Formula, Symmetry, Case, Method, Remark, Result, measured
SnPbI2Br2, -, 2D sheet, DFT (PBEsol), -, theoretical bandgap 1.93 eV, -
tellurantimony (antimony tritelluride), -, with +2% equibiaxial strain applied parallel to (0001), PBE+D3, -, theoretical highest occupied to lowest unoccupied eigenvalue gap 0.058 eV, -
CdZn4S3Te2, R3m, -, DFT (LDA), doubtful: the gap is so narrow that the bands may be crossed or inverted, theoretical smallest direct gap 0.111 eV, -
PdPtS2, P2/m, "(100) surface, 15.3 Å film", HSEsol, "doubtful: the step to a band edge, which was taken from another method's bands, may not hold here", ionization potential (IP) 6.30 eV, -
CsCl-type CsBr, Pm-3m, -, B3PW91, -, theoretical bandgap 5.87 eV, band gap 7.3 eV
ordered Ga0.25Al0.75N, No. 156, "B_Ga defect, 1 of 4 replaced", DFT (PBEsol), -, substitution energy E_sub 0.20 eV, -
CoFe2Mn, No. 74, -, DFT (PBEsol), -, magnetic moment 1.99 Bohr magnetons per atom, -
Na3LiNb4O12, R3, -, rSCAN, doubtful, directional harmonic mean hole mass ⟨1/mh*⟩⁻¹ 3.660 m_e, -
TiTaAl6, P4/mmm, "Ga substituting for Al (next to 8 Al and 4 Ta), 1 in 24", DFT (PBE), -, substitution energy E_sub 0.11 eV, -
wurtzite CdS, P63mc, "(10-10) surface, 14.5 Å film", PBE+D3, -, ionization potential (IP) 5.96 eV, CdS (P63mc): ionisation energy 7.21 eV
Janus PtSSe, -, "2D sheet, 1 ML", DFT (LDA), doubtful, ionization potential (IP) 6.49 eV, -
3R-tungsten(IV) sulfide, -, "2D sheet, 1 ML", hybrid DFT (HSE06), -, ionization potential (IP) 6.06 eV, "WS2 (R3m): ionisation energy 5.74 eV (film, 1 layer)"
(010) TiGeO4 surface, No. 65, 6.5 Å thick layer, DFT (PBEsol), doubtful: it includes the strain energy of another functional's geometry, E_surf 0.85 J/m^2, -
ordered W0.5Mo0.5Te2, No. 6, -, PBE+D3(BJ), -, average layer-to-layer distance 6.712 Å, -
lime (calcia), -, -, SCAN, -, average volume per atom 13.8 Å3/atom, "volume 13.94 Å³/atom (298 K, diffraction)"
BiSbSeTe2, R3m, "sheet, 1 layer", PBE+D3(BJ), doubtful, E_vac − E_CBM 4.34 eV, -
Tl2VCS, P-6m2, -, DFT (PBEsol), -, C13 37.98 GPa; C33 162.8 GPa; C44 16.01 GPa; maximum atom-resolved spin moment 0.695 Bohr magnetons, -
(010) orthorhombic caesium lead bromide surface, -, 7.0 Å thick layer, PBEsol+D3, -, E_vac − E_CBM 3.01 eV, -
(010) CoRh surface, No. 38, 5.5 Å thick layer, DFT (r2SCAN), doubtful, electron work function 4.68 eV, -
(11-20) ordered Cd0.5Zn0.5S surface, No. 156, 5.9 Å thick layer, DFT (PBEsol), -, theoretical bandgap 2.28 eV, -
TaNbN2, P-6m2, "(11-20) surface, 4.4 Å film", DFT (PBEsol), -, electron work function 4.16 eV, -
NiO, Fm-3m, "(110) surface, 4.3 Å film", DFT (LDA), doubtful, DOS near EF (about ±0.2 eV) 0.600 states/eV per atom, -
(010) CuNiCo surface, No. 44, 9.0 Å thick layer, DFT (r2SCAN), -, DOS near EF (about ±0.2 eV) 0.823 states/eV per atom; spin polarization near the Fermi level -65.30 %; maximum atom-resolved spin moment 2.064 Bohr magnetons, -
WMo3, Cmme, -, EAM (force field), -, arithmetic mean of the Voigt and Reuss shear moduli 132.5 GPa; VRH Young's modulus 342.7 GPa, -